Simulation summary

Formula  Symmetry  Case  Theory  Remark  Result  measured
hexagonal magnesium sulphide  P63mc, #186  -  r²SCAN  without LO-TO splitting  highest zone-center phonon 425 cm-1  MgS (Fm-3m): highest zone-centre phonon 240 cm⁻¹ (infrared spectroscopy)
monoclinic hafnium titanate  C2, #5  -2% biaxial strain in the (001) plane  B3LYP  -  calculated band gap 4.2 eV  HfTiO4 (orthorhombic, Pbcn): optical gap 3.42 eV (film, as deposited, indirect allowed transition, XPS Hf:Ti 0.48:0.52, optical absorption)
rhombohedral Mg6CdSe3Te4  R3m, #160  -  PET-OMat-S (machine-learned potential)  -  volume 31 Å³/atom  -
rock-salt TiN  Fm-3m  +2% biaxial strain in the (001) plane  rSCAN  -  volume 10 Å³/atom  unstrained TiN (Fm-3m): volume 9.49 Å³/atom (diffraction)
orthorhombic GaIn3  Cmmm, #65  -  PBEsol  -  density of states within about 0.2 eV of the Fermi level 0.436 states/eV per atom; shear modulus (Hill average) 4.71 GPa; Young's modulus (Hill average) 13.66 GPa  -
orthorhombic LiRb2Te3  Cmcm, #63  -  PW91  doubtful  density of states within about 0.4 eV of the Fermi level 0.434 states/eV per atom  -
monoclinic Cu7NaO4  P2/m, #10  -  r²SCAN  doubtful: it includes the strain energy of another functional's geometry  formation energy -0.6 eV/atom  -
PbGe15  P3m1  -  PBE  doubtful: it includes the strain energy of another functional's geometry  formation energy 0.1 eV/atom  -